According to optB88-vdW, GaLiPtZr (F-43m) (under biaxial strain of +1.5% in the (001) plane) has an energy relative to the unstrained cell of 3.109 meV/atom and a mean in-plane stress, positive in tension of 2.154 GPa.

At the HSE06 level, PtTa (P4/mmm) (remark: doubtful: it includes the strain energy of another functional's geometry) shows a formation energy of -0.77 eV per atom.

At the AM05 level, CdGeO4Pb (Pmc2_1) (under biaxial strain of +0.8% in the (100) plane) shows a density of states within about 0.4 eV of the Fermi level of 0.126 states/eV per atom.

According to PBEsol, Al2CuMo (Pmmm) has a formation energy of -0.13 eV per atom.

At the PET-OMat-S (machine-learned potential) level, ZrTiRh (P4/nmm) shows a shear modulus (Hill average) of 50.02 GPa, a Young's modulus (Hill average) of 134.3 GPa, an elastic constant C11 of 200.8 GPa, an elastic constant C12 of 110.9 GPa, an elastic constant C13 of 118.1 GPa and an elastic constant C33 of 181.5 GPa.

At the PBEsol level, Y2ZnIn (P4/mmm) shows a formation energy of -0.47 eV per atom.

According to r2SCANh, stannite-type Cu2SiTe4Zn has a volume of 26.5 Å³ per atom.

According to TASK, BeCdS4Zn2 (P-42m) has a hole mass (harmonic mean over directions) of 0.506 m_e.

According to rVV10, ordered Ga2Se0.5S2.5 (Cm) has a hole mass (harmonic mean over directions) of 0.829 m_e, a shear modulus (Hill average) of 14.12 GPa, a Young's modulus (Hill average) of 37.97 GPa, a highest zone-centre vibration of the computed cell of 359.1 cm⁻¹, an energy of mixing from Ga2S3 and Ga2Se3 in the Cmc21 structure of 7.851 meV/atom and a Poisson's ratio (Hill average) of 0.345.

According to vdW-DF-cx, B11 AuTi has a formation energy of -0.47 eV per atom.

At the HSE03 level, ScCoIr2B2 (Cccm) shows a volume of 11.9 Å³ per atom.

At the LDA level, AlIr2Zn (Fm-3m) shows a volume of 13.2 Å³ per atom.

At the r2SCAN level, AsSc2Te (P6_3/mmc) (under biaxial strain of -2% in the (0001) plane) shows a strain normal to the (0001) plane of 1.543 %.

At the N12 level, K2RbSe4Ta (I-42m) shows a volume of 37.5 Å³ per atom.

According to PBEsol, half-Heusler AsIrTi (F-43m) (at a pressure of 2 GPa) has a computed smallest direct gap of 0.969 eV.

At the LAK level, NbRu5 (P-62m) shows a density of states within about 0.2 eV of the Fermi level of 1.035 states/eV per atom.

According to r2SCAN, Y2Au2Al (Cmmm) has a density of 8.847 g/cm³, a mean distance to the nearest neighbour of 2.789 Å, a lattice constant a of 4.530 Å, a lattice constant b of 13.97 Å, a lattice constant c of 3.551 Å and a mean distance from the Al site to its 2 nearest neighbours of 2.641 Å.

At the MS-PBEl level, CdGaSSb (R3m) (under biaxial strain of -2.4% in the (11-20) plane) shows a volume of 26.8 Å³ per atom.

According to CHGNet 0.3.0 (machine-learned potential), Sr2CuZnO4 (P4/mmm) has a lowest optical phonon at the zone centre (negative if imaginary) of 23.25 cm⁻¹.

At the HSE06 level, NaInS2 (I-42d) shows a computed band gap of 3.09 eV. Experimentally, NaInS2 (R-3m) has a band gap of 2.3 eV.

According to r2SCAN, KTaO3 (Pm-3m) (+1.5% uniaxial strain along [110]) (remark: without LO-TO splitting) has a highest zone-center phonon of 534 cm⁻¹. Experiment gives unstrained KTaO3 (Pm-3m) a highest zone-centre phonon of 546 cm⁻¹ (single crystal, 300 K, hyper-Raman scattering).

According to r2SCAN, ordered PtGe0.5Si0.5 (Fm-3m) has a density of states within about 0.2 eV of the Fermi level of 0.348 states/eV per atom and a mean Fermi velocity of 9.593 10⁵ m/s.

At the LAK level, AgTi (Pmma) (under biaxial strain of -1.2% in the (010) plane) shows a magnetic moment of 0.64 μB per atom.

At the PET-OMat-S (machine-learned potential) level, Ca2CoPt3 (R-3m) (remark: not the ground state) shows a lowest optical phonon at the zone centre (negative if imaginary) of 79.79 cm⁻¹.

At the PET-OMat-S+D3(BJ) (machine-learned potential) level, ordered Mg0.5Cd1.5SnO4 (R-3m) shows a bulk modulus of 132 GPa.

At the PET-OMAD-S+D3(BJ) (machine-learned potential) level, InGa7Se6S2 (P3m1) (at 0.5 GPa) shows a volume of 22.4 Å³ per atom.

At the PBEsol level, K2SnHfSe4 (P2/m) shows a formation energy of -1.11 eV per atom.

At the TM level, Pd2Sc3Zn (P4/mmm) shows a computed band gap of 0.00 eV.

At the RS-DDH level, lithium hydrogen selenide (LiHSe) (Ama2) shows a computed smallest direct gap of 4.545 eV.

According to PBEsol, CdSeTe2Zn2 (P3m1) has an elastic constant C44 of 17.38 GPa, a Poisson's ratio (Hill average) of 0.325, a longitudinal speed of sound in a polycrystal of 3.656 km/s, a transverse speed of sound in a polycrystal of 1.862 km/s and an elastic Debye temperature of 204.5 K.

According to HSE06, Ag2ZnSiS4 (Pc) (+3% biaxial strain in the (010) plane) has a computed smallest direct gap of 2.867 eV, an energy relative to the unstrained cell of 11.17 meV/atom and a mean in-plane stress, positive in tension of 2.744 GPa. Measurements on unstrained Ag2ZnSiS4 (monoclinic, Pc) find a band gap of 3.28 eV (direct).

At the PBEsol level, AgAlHfPd (F-43m) shows a formation energy of -0.51 eV per atom.